Computed values

ZrGe₄SiN₈ (R3m) by hybrid DFT (HSE06) => theoretical largest gap near E_F 2.719 eV, theoretical gap between the highest occupied and lowest unoccupied levels 2.719 eV
zircon-type VYO₄, point defect Ir_V, doped with 16.7% iridium by rev-vdW-DF2 (remark: doubtful) => theoretical largest gap near E_F 1.586 eV; vs measured: undoped VYO4 (I41/amd): band gap = 3.7 eV (host lattice of activated phosphor)
ScVO4 (C2/c), Ag substituting for V, 1 in 4 by DFT-PBEsol => theoretical largest gap near E_F 0.883 eV, theoretical gap between the highest occupied and lowest unoccupied levels 0.883 eV; vs measured: undoped ScVO4 (I41/amd): optical gap = 3.49 eV (77 K, lowest band of the luminescence excitation spectrum)
AuLaBaTe₃ (Cmcm), point defect Co_Au, 1 out of 6 by hybrid DFT (HSE06) => theoretical largest gap near E_F 1.208 eV, theoretical gap between the highest occupied and lowest unoccupied levels 1.208 eV, total magnetization of the cell 2 Bohr magnetons, largest local spin magnetic moment μ_spin 1.968 Bohr magnetons
AgYS₂ (Pnma) by hybrid DFT (HSE06) => theoretical largest gap near E_F 3.329 eV, theoretical gap between the highest occupied and lowest unoccupied levels 3.329 eV
Cd3SeTe2 (Cm), neutral Se vacancy (site 2 of 2), 36-atom cell by hybrid DFT (HSE06) => theoretical largest gap near E_F 1.759 eV, theoretical gap between the highest occupied and lowest unoccupied levels 1.759 eV
Pb3SSeTe (P21/m), As substituting for Se, 1 in 4 by optB88-vdW => theoretical largest gap near E_F 0.685 eV, theoretical gap between the highest occupied and lowest unoccupied levels 0.000 eV
CoI₃ (C2/m), neutral point defect Hᵢ, 32-site supercell by DD-r²SCANH => theoretical largest gap near E_F 1.326 eV, theoretical gap between the highest occupied and lowest unoccupied levels 1.326 eV, total magnetization of the cell 1 Bohr magnetons, largest local spin magnetic moment μ_spin 1.163 Bohr magnetons
Al₃AgAs₂Te₂ (P-4m2) by HSE12s => theoretical largest gap near E_F 1.532 eV, theoretical gap between the highest occupied and lowest unoccupied levels 1.532 eV
Na₂H₂Ni₃P₂O₁₀ (P-1), point defect S_O (site 3 of 4), 1 out of 20 by DFT-PBEsol (remark: doubtful: it relaxed to a cell whose proportions differ from the given one's by over 8%) => theoretical largest gap near E_F 0.745 eV, theoretical gap between the highest occupied and lowest unoccupied levels 0.745 eV
MgCdZn2Te4 (R3m) by HISS => theoretical largest gap near E_F 2.216 eV, theoretical gap between the highest occupied and lowest unoccupied levels 2.216 eV
BaSe2S (P-421m) by DFT-PBEsol => theoretical largest gap near E_F 0.911 eV, theoretical gap between the highest occupied and lowest unoccupied levels 0.911 eV
cubic Na₃PSe₄ by DFT-PBEsol => theoretical largest gap near E_F 0.995 eV, theoretical gap between the highest occupied and lowest unoccupied levels 0.995 eV
LiO₂Cl, point defect S_Cl in a sheet, 1 out of 8 by HSEsol => theoretical largest gap near E_F 2.816 eV, theoretical gap between the highest occupied and lowest unoccupied levels 2.816 eV, total magnetization of the cell 1 Bohr magnetons, largest local spin magnetic moment μ_spin 0.357 Bohr magnetons
SnPb₃Te₄ (Cmmm), neutral point defect Vac_Te (next to 5 Pb and 1 Sn), 32-site supercell by hybrid DFT (HSE06) => theoretical largest gap near E_F 0.459 eV, theoretical gap between the highest occupied and lowest unoccupied levels 0.459 eV
reidite (ZrSiO₄) (I4₁/a), point defect Au_Zr, 1 out of 8 by DSH => theoretical largest gap near E_F 3.294 eV, theoretical gap between the highest occupied and lowest unoccupied levels 2.458 eV, total magnetization of the cell 1 Bohr magnetons, largest local spin magnetic moment μ_spin 0.419 Bohr magnetons; vs measured: undoped ZrSiO4 (body-centred tetragonal, I41/amd): band gap = 6.5 eV (approximate experimental value)
Ga₃InAs₃Sb (P3m1), point defect Si_Ga (next to 1 As and 3 Sb), 1 out of 12 by hybrid DFT (HSE06) => theoretical largest gap near E_F 0.370 eV, theoretical gap between the highest occupied and lowest unoccupied levels 0.000 eV
BiNbO4 (P-1) by DD-RSH-CAM => theoretical largest gap near E_F 4.624 eV, theoretical gap between the highest occupied and lowest unoccupied levels 4.624 eV; vs measured: band gap = 3.36 eV (powder, diffuse reflectance)
InGaPAs (Pmm2), S substituting for P (next to 2 Ga and 2 In), 1 in 8 by hybrid DFT (HSE06) => theoretical largest gap near E_F 0.893 eV, theoretical gap between the highest occupied and lowest unoccupied levels 0.000 eV
rhombohedral Bi₂Se₃, point defect Cl_Se (6-fold site), 1 out of 21 by r²SCAN+D3(BJ) => theoretical largest gap near E_F 0.549 eV, theoretical gap between the highest occupied and lowest unoccupied levels 0.000 eV; vs measured: undoped Bi2Se3 (tetradymite, R-3m): band gap = 0.27 eV (298 K)
TlYSSe (P6₃mc) by LC-ωPBE => theoretical largest gap near E_F 5.952 eV, theoretical gap between the highest occupied and lowest unoccupied levels 5.952 eV
SnTeS₄ (Pmn2₁), point defect Ga_Te, 1 out of 4 by rVV10 (remark: doubtful: the moment doesn't fit the electron count, so bands are partly filled on this k-mesh) => theoretical largest gap near E_F 0.345 eV, theoretical gap between the highest occupied and lowest unoccupied levels 0.000 eV
Pb₇S₂Se₂Te₃ (C2/m) by hybrid DFT (HSE06) => theoretical largest gap near E_F 0.926 eV, theoretical gap between the highest occupied and lowest unoccupied levels 0.926 eV
FeSi4P4 (P1) by DFT-PBEsol => theoretical largest gap near E_F 0.937 eV, theoretical gap between the highest occupied and lowest unoccupied levels 0.937 eV; vs measured: band gap = 1.18 eV (powder, diffuse reflectance)
TiS₃ (P2₁/m), point defect Fe_Ti, 1 out of 8 by TASK => theoretical largest gap near E_F 0.971 eV, theoretical gap between the highest occupied and lowest unoccupied levels 0.971 eV; vs measured: undoped TiS3 (P21/m): band gap = 0.9 eV (77 K, photocurrent spectroscopy)
SnCd₂SiAs₄ (I-4), point defect Ga_Sn, 1 out of 4 by LAK => theoretical largest gap near E_F 0.975 eV, theoretical gap between the highest occupied and lowest unoccupied levels 0.000 eV
Ca₄OCl₆ (P6₃mc), point defect F_O, 1 out of 4 by hybrid DFT (HSE06) => theoretical largest gap near E_F 6.556 eV, theoretical gap between the highest occupied and lowest unoccupied levels 0.000 eV
InNH₅OF₄ (P-1) by evGW@r²SCAN => theoretical largest gap near E_F 9.786 eV, theoretical gap between the highest occupied and lowest unoccupied levels 9.786 eV
3R beta-CuCNS (R3m), point defect Se_C, doped with 12.5% selenium by hybrid DFT (HSE06) => theoretical largest gap near E_F 1.704 eV, theoretical gap between the highest occupied and lowest unoccupied levels 1.441 eV; vs measured: CuCNS (β, R3m): optical gap = 3.6 eV (p-type, absorption edge at 345 nm, diffuse reflectance)
ZrGe₂Si₃N₈ (Cc), neutral point defect Si_Ge (site 2 of 2), 28-site supercell by hybrid DFT (HSE06) => theoretical largest gap near E_F 4.447 eV, theoretical gap between the highest occupied and lowest unoccupied levels 4.447 eV
WMnO₄ (Cmcm), neutral point defect Mnᵢ, 36-site supercell by RS-DDH (remark: not the ground state; doubtful) => theoretical largest gap near E_F 1.553 eV
cinnabar (HgS) (P3221), W substituting for Hg, 1 in 12 by r²SCAN0 (remark: doubtful) => theoretical largest gap near E_F 0.686 eV; vs measured: undoped HgS (red HgS, P3121): band gap = 2.1 eV